Calculated properties

Task: estimate the r2SCAN meta-GGA result for AgZnGaS3 (space group I-42d) (temperature: 300, grain: 20).
Answer: phonon thermal conductivity along the c axis at 300 K from r2SCAN Boltzmann transport calculations 2.15 W m⁻¹ K⁻¹

Q: What does r2SCAN+rVV10 give for YCu2ScTe4 (space group P3m1) (temperature: 300)?
A: The phonon thermal conductivity along the c axis at 300 K from r2SCAN Boltzmann transport calculations is 2.62 W m⁻¹ K⁻¹.

Q: What does r2SCAN+rVV10 give for InAsSe (space group Pbam, no. 55) (temperature: 300)?
A: The phonon thermal conductivity along the c axis at 300 K from r2SCAN Boltzmann transport calculations is 10.75 W m⁻¹ K⁻¹.

Q: What does r2SCAN meta-GGA give for TlCu2Se3 (space group C2/m, no. 12) (temperature: 300, grain: 20)?
A: The phonon thermal conductivity along the c axis at 300 K from r2SCAN Boltzmann transport calculations is 0.30 W m⁻¹ K⁻¹.

Q: What does r2SCAN meta-GGA give for NaYSe2 (space group R-3m) (temperature: 300)?
A: The phonon thermal conductivity along the c axis at 300 K from r2SCAN Boltzmann transport calculations is 1.74 W m⁻¹ K⁻¹.

Q: What does r2SCAN+rVV10 give for CuIn5S8 (space group F-43m) (temperature: 300)?
A: The phonon thermal conductivity along the c axis at 300 K from r2SCAN Boltzmann transport calculations is 4.26 W m⁻¹ K⁻¹.

Task: estimate the r2SCAN+rVV10 result for Li2MgHfS4 (space group C2/m, no. 12) (temperature: 300).
Answer: phonon thermal conductivity along the c axis at 300 K from r2SCAN Boltzmann transport calculations 2.27 W m⁻¹ K⁻¹

Q: What does r2SCAN+rVV10 give for AgInSiTe4 (space group I-4) (temperature: 300)?
A: The phonon thermal conductivity along the c axis at 300 K from r2SCAN Boltzmann transport calculations is 2.24 W m⁻¹ K⁻¹.

Task: estimate the r2SCAN+rVV10 result for Ag2CdSnSeS3 (space group Pc) (temperature: 300).
Answer: phonon thermal conductivity along the c axis at 300 K from r2SCAN Boltzmann transport calculations 0.45 W m⁻¹ K⁻¹

Task: estimate the r2SCAN meta-GGA result for rutile GeO2 (space group P42/mnm) (temperature: 300).
Answer: phonon thermal conductivity along the c axis at 300 K from r2SCAN Boltzmann transport calculations 62.24 W m⁻¹ K⁻¹ and κ_L(isotopically pure)/κ_L(natural) − 1 (r2SCAN, 300 K) 5.52 %
As measured, GeO2 (P42/mnm) has a thermal conductivity of 52.9 W/(m K) (film, 1100 nm, along c, 300 K, time-domain thermoreflectance).

Task: estimate the r2SCAN meta-GGA result for Ag2CdGeSe4 (space group I-4, no. 82) (temperature: 300).
Answer: phonon thermal conductivity along the c axis at 300 K from r2SCAN Boltzmann transport calculations 0.47 W m⁻¹ K⁻¹

Task: estimate the r2SCAN+rVV10 result for Cd4BeIn2Te8 (space group I-4m2, no. 119) (temperature: 300).
Answer: phonon thermal conductivity along the c axis at 300 K from r2SCAN Boltzmann transport calculations 3.02 W m⁻¹ K⁻¹

Q: What does r2SCAN meta-GGA give for Cu2MgIn2S5 (space group C2221) (temperature: 300)?
A: The phonon thermal conductivity along the c axis at 300 K from r2SCAN Boltzmann transport calculations is 6.30 W m⁻¹ K⁻¹ and the κ_L(isotopically pure)/κ_L(natural) − 1 (r2SCAN, 300 K) is 0.45 %.

Q: What does r2SCAN+rVV10 give for Ga4SnSb2Se (space group I-4, no. 82) (temperature: 300)?
A: The phonon thermal conductivity along the c axis at 300 K from r2SCAN Boltzmann transport calculations is 8.43 W m⁻¹ K⁻¹.

Task: estimate the r2SCAN meta-GGA result for Mg5SeS4 (space group R-3m) (temperature: 300).
Answer: phonon thermal conductivity along the c axis at 300 K from r2SCAN Boltzmann transport calculations 4.88 W m⁻¹ K⁻¹

Q: What does r2SCAN meta-GGA give for SrZn2O3 (space group Pmn21) (temperature: 300)?
A: The phonon thermal conductivity along the c axis at 300 K from r2SCAN Boltzmann transport calculations is 5.63 W m⁻¹ K⁻¹.

Task: estimate the r2SCAN meta-GGA result for Ag2MgSiTe4 (space group I-42m, no. 121).
Answer: phonon thermal conductivity along the c axis at 300 K from r2SCAN Boltzmann transport calculations 0.95 W m⁻¹ K⁻¹

Task: estimate the r2SCAN meta-GGA result for Al5P3Se3 (space group Cm) (temperature: 300, grain: 20).
Answer: phonon thermal conductivity along the c axis at 300 K from r2SCAN Boltzmann transport calculations 17.99 W m⁻¹ K⁻¹

Q: What does r2SCAN+rVV10 give for tetragonal AgGaS2 (temperature: 300)?
A: The phonon thermal conductivity along the c axis at 300 K from r2SCAN Boltzmann transport calculations is 0.86 W m⁻¹ K⁻¹.
When it is measured, the thermal conductivity is 1.4 W/(m K) (along c, 293 K).

Task: estimate the r2SCAN+rVV10 result for Mg3HgTe4 (space group I-42m, no. 121) (temperature: 300).
Answer: phonon thermal conductivity along the c axis at 300 K from r2SCAN Boltzmann transport calculations 1.78 W m⁻¹ K⁻¹

Q: What does r2SCAN meta-GGA give for chalcopyrite CuGaS2 (space group I-42d, no. 122) (temperature: 300)?
A: The phonon thermal conductivity along the c axis at 300 K from r2SCAN Boltzmann transport calculations is 12.00 W m⁻¹ K⁻¹.
In experiments on it, the thermal conductivity is 9.3 W/(m K) (295 K).

Task: estimate the r2SCAN meta-GGA result for CaSc2Te4 (space group C2/m, no. 12) (temperature: 300).
Answer: phonon thermal conductivity along the c axis at 300 K from r2SCAN Boltzmann transport calculations 2.93 W m⁻¹ K⁻¹

Q: What does r2SCAN meta-GGA give for Li2MgCdP2 (space group I-42d) (temperature: 300)?
A: The phonon thermal conductivity along the c axis at 300 K from r2SCAN Boltzmann transport calculations is 2.92 W m⁻¹ K⁻¹.

Task: estimate the r2SCAN meta-GGA result for LaSc3Se6 (space group P2_1/m, no. 11).
Answer: phonon thermal conductivity along the c axis at 300 K from r2SCAN Boltzmann transport calculations 1.85 W m⁻¹ K⁻¹